Calculations on the monoclinic Ni$_2$Cu$_3$(001) surface (C2/m, no. 12) (film thickness 7.9 Å) with DFT (r2SCAN) yield a vacuum work function of 4.4 eV.
Calculations on the tetragonal lithium cobalt phosphate(100) surface (I$\bar{4}$, no. 82) (film thickness 7.1 Å) with WC (remark: doubtful: it includes the strain energy of another functional's geometry) yield a γ$_{surf}$ of 0.8 J/m².
Calculations on P incorporated on the Te sublattice in orthorhombic sodium telluride (Pnma, no. 62) (1 out of 8) with r²SCAN+rVV10 yield a net magnetic moment of the simulation cell (spin only) of 1 μ_B and a largest atomic spin magnetic moment of 0.305 μ_B.
Calculations on hexagonal ordered W$_{0.5}$Mo$_{0.5}$S$_2$ (P$\bar{6}$m2, no. 187) with hybrid DFT (HSE06) yield a calculated electronic band gap of 1.3 eV. Experimentally, W0.5Mo0.5S2 (alloy, P63/mmc) has a band gap of 1.4 eV (photoluminescence at ambient conditions).
With RPBE, we obtain for Sn incorporated on the Ga sublattice in orthorhombic CaGa (Cmcm, no. 63) (8.33% Sn substitution) a density of electronic states g(E) within roughly 0.4 eV on either side of the Fermi level of 0.503 states/eV per atom.
Calculations on AlN (Fm-3m) with DFT-PBEsol yield a V/N of 8 A^3/atom. As measured, AlN (P63mc) has a volume of 10.43 Å³/atom (diffraction).
With DFT-PBE, we obtain for W incorporated on the Ti sublattice in trigonal Nb$_2$TiMoN$_4$ (P$\bar{3}$m1, no. 164) (1 out of 4) a density of electronic states g(E) within roughly 0.4 eV on either side of the Fermi level of 0.404 states/eV per atom.
Calculations on As substituting for Ge (site 1 of 2) in Ti2GeSi3 (P2) (1 in 6) with MACE-MPA-0 (machine-learned potential) yield a ΔE$_{sub}$ of -0.1 eV.
With DFT-PBEsol, we obtain for the rock-salt scandium nitride(001) surface (Fm$\bar{3}$m, no. 225) (film thickness 13.5 Å) (remark: doubtful: it includes the strain energy of another functional's geometry) a γ$_{surf}$ of 1.4 J/m².
With SevenNet-l3i5 (machine-learned potential), we obtain for tetragonal nickel disilicide (I4/mcm, no. 140) a formation energy per atom of -0.2 eV per atom. Experimentally, NiSi2 (Fm-3m) has a formation enthalpy of -87 kJ/mol.
With DFT (LDA), we obtain for a two-dimensional crystal of rhombohedral Na$_2$ReI$_6$ (R$\bar{3}$, no. 148) (2-layer slab) a largest atomic spin magnetic moment of 2.062 μ_B.
Calculations on the (11-20) surface of Al3As2Sb (P3m1) (6.3 Å film) with HSE06@PBE yield an electron affinity of 4.8 eV.
Calculations on Se incorporated on the S sublattice (site 2 of 5) in a sheet of ordered Hf$_{0.4}$Zr$_{0.6}$S$_2$ (1 out of 20) with PBE0 yield an electron affinity of 4.7 eV.
Calculations on the (110) surface of Ba2CaMoO6 (Fm-3m) (12.0 Å film) with DFT (r2SCAN) yield a calculated electronic band gap of 2.3 eV.
With DFT (LDA), we obtain for the orthorhombic Al$_2$BN$_3$(100) surface (Cmc2$_1$, no. 36) (film thickness 8.9 Å) an electron affinity of 2.5 eV.
Calculations on a neutral missing Si atom in rhombohedral ordered Sn$_{0.25}$Si$_{0.25}$Ge$_{0.5}$ (R3m, no. 160) (28-site supercell) with rSCAN yield a density of electronic states g(E) within roughly 0.4 eV on either side of the Fermi level of 0.198 states/eV per atom.
Calculations on WMoN2 (R3) with DFT-PBE yield a density of electronic states g(E) within roughly 0.4 eV on either side of the Fermi level of 0.450 states/eV per atom.
Calculations on Ga2AlSb3 (P3m1) with DFT-PBE yield a formation energy per atom of -0.2 eV per atom.
With revPBE+D3(BJ), we obtain for the fcc cadmium(001) surface (film thickness 13.5 Å) (remark: doubtful) a density of electronic states g(E) within roughly 0.2 eV on either side of the Fermi level of 0.365 states/eV per atom.
With PET-OMat-S (machine-learned potential), we obtain for trigonal In$_2$NAs (P3m1, no. 156) a V/N of 22 A^3/atom.
Calculations on the (001) surface of Ge (P43212) (8.8 Å film, hydrogen-capped) with DFT (LDA) yield an electron affinity of 3.4 eV.
With DFT-PBE, we obtain for the hexagonal HfWN$_2$(11$\bar{2}$0) surface (P$\bar{6}$m2, no. 187) (film thickness 3.7 Å) a γ$_{surf}$ of 1.3 J/m².
Calculations on P incorporated on the Ge sublattice (site 3 of 4) in trigonal ordered Sn$_{0.125}$Si$_{0.375}$Ge$_{0.5}$ (P3m1, no. 156) (1 out of 16) with DFT-PBEsol yield a ΔE$_{sub}$ of 0.4 eV.
Calculations on Cs2HgCl4 (P21) with DFT-PBEsol yield a V/N of 35 A^3/atom. As measured, Cs2HgCl4 (Pnma) has a volume of 35.14 Å³/atom (diffraction).
With DFT-PBEsol, we obtain for neutral H in an interstitial position in orthorhombic W$_2$MoSi$_6$ (C222, no. 21) (pure-element reservoirs, 36-atom supercell) (remark: doubtful: it includes the strain energy of another functional's geometry) a formation energy of 1.9 eV.
Calculations on a neutral missing In atom (site 2 of 2) in monoclinic In$_4$AlGaAs$_6$ (Cm, no. 8) (pure-element reservoirs, 36-atom supercell) with SevenNet-l3i5 (machine-learned potential) yield a formation energy of 1.8 eV.
Calculations on Si incorporated on the As sublattice in orthorhombic ordered NbAs$_{0.5}$P$_{0.5}$ (Imm2, no. 44) (1 out of 9) with DFT (r2SCAN) yield a density of electronic states g(E) within roughly 0.4 eV on either side of the Fermi level of 0.284 states/eV per atom.
With PBE+D3(BJ), we obtain for neutral Se on the Te site in trigonal HfSeTe (P3m1, no. 156) (27-site supercell) a density of electronic states g(E) within roughly 0.4 eV on either side of the Fermi level of 0.202 states/eV per atom.
With DFT-PBE, we obtain for zinc-blende magnesium telluride a formation energy per atom of -0.9 eV per atom. Experiment gives MgTe (phase not stated) a formation enthalpy of -50 kcal/mol (298 K).
With PBEsol+D3(BJ), we obtain for a sheet of CdHgPCl (R3m) (1 layer) (remark: doubtful: the k-mesh, or the interpolation on it, may be too coarse) a vacuum work function of 4.2 eV.
With DFT (LDA), we obtain for a neutral Al-on-Sc antisite in Sc3AlN4 (P-43m) (32-atom cell, from the pure elements) a formation energy of 0.8 eV.
With TPSS, we obtain for neutral Ca on the Mg site in monoclinic CaMgO$_4$ (P2$_1$/c, no. 14) (24-site supercell) a calculated width of the largest electronic gap close to E$_F$ of 3.651 eV and a calculated energy of the lowest unoccupied state relative to the highest occupied state of 3.651 eV.